Simulation summary

Crystal & Space group & System & observed & Theory & Remark & Result \\
\hline
CN6O & Pnma & at 4 GPa & - & HSE06+D3(BJ) & - & calculated smallest direct gap 4.577 eV; median energy of optical transitions 7.729 eV \\
Sc2AgCu2 & I4/mmm & - & - & DFT-PBEsol & - & volume 16.5 Å3/atom \\
Gd3Se2F4 & I4/mmm & - & - & DFT-r2SCAN & - & elastic tensor component C$_{11}$ 154.5 GPa; elastic tensor component C$_{12}$ 66.68 GPa; elastic tensor component C$_{13}$ 55.42 GPa; elastic tensor component C$_{33}$ 128.0 GPa; elastic tensor component C$_{44}$ -14.47 GPa \\
Nb5Mn & P4/mmm & - & - & RPA@r²SCAN & doubtful: the reference from which the result counts may be unsound & enthalpy of formation -0.02 eV atom⁻¹ \\
VMoCu14 & Imm2 & on the lattice of VMoNi14 & - & SOGGA & - & D(E) averaged from about 0.4 eV below to about 0.4 eV above E$_{F}$ 0.573 states/eV per atom; electron spin polarization in an energy window around E$_{F}$ 7.34 %; largest single-site spin moment (m$_{max}$) 1.182 μ_B \\
Ta-W compound Ta$_{3}$W$_{4}$ & I4/mmm & - & - & DFT-PBEsol & - & elastic tensor component C$_{33}$ 434.2 GPa; elastic tensor component C$_{44}$ 95.84 GPa; VRH Poisson's ratio 0.330; isotropic aggregate V$_{P}$ 4.714 km s⁻¹; speed of sound (shear waves, polycrystal) 2.373 km s⁻¹; Debye temperature from elastic constants 312.0 K \\
Nb-Au compound Nb$_{3}$Au$_{2}$ & I4/mmm & (001) biaxial strain, ε = +1% & unstrained Nb3Au2 (I4/mmm): volume 17.34 Å³/atom (diffraction) & DFT-PBEsol & - & volume 17.4 Å3/atom \\
CrReO$_{6}$ (chromium rhenium oxide) & P4/mmm & - & - & CHGNet 0.3.0 (machine-learned potential) & - & lowest zone-center optical phonon frequency (negative if imaginary) -380.0 cm^-1 \\
LaCuF4 & P4/mmm & - & - & WC & - & volume 14.2 Å3/atom \\
Nb-Fe-Ir compound Nb$_{2}$FeIr$_{3}$ & Cmmm & - & - & DFT-PBEsol & - & D(E) averaged from about 0.2 eV below to about 0.2 eV above E$_{F}$ 0.546 states/eV per atom; electron spin polarization in an energy window around E$_{F}$ -6.47 %; VRH shear modulus G 147.1 GPa; isotropic Young's modulus in the Voigt–Reuss–Hill (VRH) scheme 378.8 GPa; largest single-site spin moment (m$_{max}$) 0.314 μ_B; VRH Poisson's ratio 0.288 \\
Fr3KBr4 & Cmmm & -1.5% uniaxial strain along [010] & - & v2-sregTM & doubtful & hole effective mass (harmonic mean over directions) 1.405 m_0 \\
Rb2TaNbO6 & Imm2 & +1.12% shear strain between [010] and [100] & - & DFT-r2SCAN & - & strain energy per atom 0.573 meV/atom; stress in shear 1.198 GPa \\
Fe-Ir-Cu compound FeIr$_{6}$Cu & P4/mmm & uniaxial [110] strain of -2.4% & - & DFT-HSE06 & - & magnetic moment 0.75 μ_B/atom \\
NaYAg$_{2}$Cl$_{6}$ (sodium yttrium silver chloride) & R3 & under 6 GPa & - & DD-RSH-CAM & - & calculated smallest direct gap 6.123 eV \\
monoclinic Fe2TeSeS2 & Pm, no. 6 & under 4 GPa & - & DFT-PBEsol & - & D(E) averaged from about 0.2 eV below to about 0.2 eV above E$_{F}$ 0.179 states/eV per atom \\
Co-Pd compound CoPd$_{4}$ & I4/mmm & up-up-down magnetic order & - & DFT-PBEsol & - & ⟨d$_{NN}$⟩ 2.625 Å \\
AgP$_{3}$O$_{8}$ & C2/m & - & - & DFT (LDA) & doubtful: it relaxed to a cell whose proportions differ from the given one's by over 8% & hole effective mass (harmonic mean over directions) 3.791 m_0 \\
HfAgSi$_{2}$ (hafnium silver silicide) & P4/nmm & - & - & rev-vdW-DF2 & doubtful: it includes the strain energy of another functional's geometry & enthalpy of formation -0.29 eV atom⁻¹ \\
Ta-Nb-Mo compound TaNb$_{2}$Mo$_{3}$ & P4/mmm & - & - & DFT-PBEsol & - & volume 16.3 Å3/atom \\
Ni-Ga compound Ni$_{8}$Ga & I4/mmm & - & - & DFT-PBEsol & - & enthalpy of formation -0.13 eV atom⁻¹ \\
In$_{4}$Ga$_{2}$P$_{5}$As & P3m1 & uniaxial [1$\bar{1}$00] strain of +4.5% & - & GFN1-xTB (tight binding) & - & strain energy per atom 11.41 meV/atom; tension-positive uniaxial stress 3.302 GPa \\
La2YIn3S6 & C2/m & +0.75% biaxial strain in the (010) plane & - & DFT-r2SCAN & - & volume 28.2 Å3/atom \\
ZrGeO$_{4}$ & Cmmm & - & - & DFT-PBEsol & - & hole effective mass (harmonic mean over directions) 1.691 m_0 \\
Ti-Mo compound Ti$_{4}$Mo$_{3}$ & Cm & under 15 GPa & - & DFT-PBEsol & - & volume 14.5 Å3/atom \\